First-principles data

## monoclinic AlGa5PSb5 (space group Cm, monoclinic)
DFT-PBE results
atomic volume: 28.4 Å^3/atom

## hexagonal CaCuSi (space group P-62m, hexagonal)
SevenNet-0 (machine-learned potential) results
atomic volume: 18.7 Å^3/atom

## perovskite-type Mn4C (space group Pm-3m), -3% biaxial strain in the (111) plane, other dimensions held
SevenNet-l3i5 (machine-learned potential) results
energy relative to the unstrained structure: 15.73 meV/atom
mean in-plane stress σ∥ (positive = tensile): -9.791 GPa

## monoclinic As2S3Sb2Te3 (space group Cm, monoclinic)
PET-OMat-S+D3(BJ) (machine-learned potential) results
atomic volume: 25.5 Å^3/atom

## monoclinic CdMg2O4Zn (space group Pm, monoclinic), biaxially strained by +1.6% in the (001) plane
DFT (r2SCAN) results
atomic volume: 13.0 Å^3/atom

## cubic barium metatitanate (space group Pm-3m, cubic), ε_biax = +2.4% in the (001) plane, all other strains zero
GW (G0W0 from LDA) results
calculated band gap: 2.87 eV
expt.: unstrained BaTiO3 (Pm-3m): band gap = 3.41 eV (thermal gap from high-temperature equilibrium conductivity (above 600 C), conductivity minimum vs PO2)

## GeSb2Se4 (space group R-3m), +2.25% shear strain between [11-20] and [0001]
DFT-PBEsol results
remark: doubtful
density of electronic states g(E) within roughly 0.2 eV on either side of the Fermi level: 0.347 states/eV per atom

## monoclinic AlGa5N6 (space group Cm, monoclinic)
MACE-MPA-0 (machine-learned potential) results
atomic volume: 11.5 Å^3/atom

## CaMgAsCl (space group Pmm2)
DFT-PBEsol results
incompressibility: 42 GPa

## tetragonal FeO2Sr (space group P4/mmm, tetragonal), biaxially strained by +2.4% in the (001) plane
DFT-PBEsol results
density of electronic states g(E) within roughly 0.2 eV on either side of the Fermi level: 0.464 states/eV per atom
average Fermi velocity: 3.274 10⁵ m/s
DOS spin polarization near EF: -68.98 %
largest atomic spin magnetic moment: 2.751 μ_B
energy relative to the unstrained structure: 12.59 meV/atom
mean in-plane stress σ∥ (positive = tensile): 6.471 GPa
expt.: unstrained FeO2Sr (P4/mmm): ordered moment = 3.6 μB (for Fe, 10 K, neutron powder diffraction)

## δ-yttrium(II) hydride
DFT (LDA) results
C44: 72.67 GPa
Poisson's ratio (Hill): 0.256
longitudinal wave velocity of the polycrystalline aggregate: 6.023 km s⁻¹
aggregate shear-wave velocity VS: 3.450 km s⁻¹
θD^el: 510.7 K
expt.: Debye temperature = 537 K

## trigonal AsIn2Sb (space group P3m1, trigonal), with the lattice vectors of In2PSb
DFT-PBE results
C44: 17.18 GPa

## tetragonal LaMn4Zn8 (space group I4/mmm, tetragonal)
PW91 results
magnetization M: 0.78 μB/atom

## triclinic Cl8HfZr (space group P-1, triclinic), ε_biax = -3.6% in the (100) plane, all other strains zero
PBE+D3(BJ) results
energy relative to the unstrained structure: 9.162 meV/atom
mean in-plane stress σ∥ (positive = tensile): -1.462 GPa

## 8H-carborundum, biaxially strained by +0.75% in the (0001) plane
HSE06@PBE results
calculated Eg (direct): 3.898 eV
expt.: unstrained SiC (cubic, F-43m): smallest direct gap = 6.0 eV (300 K)

## MnNiP (space group P-62m), -1.5% biaxial strain in the (0001) plane
DFT (LDA) results
atomic volume: 10.5 Å^3/atom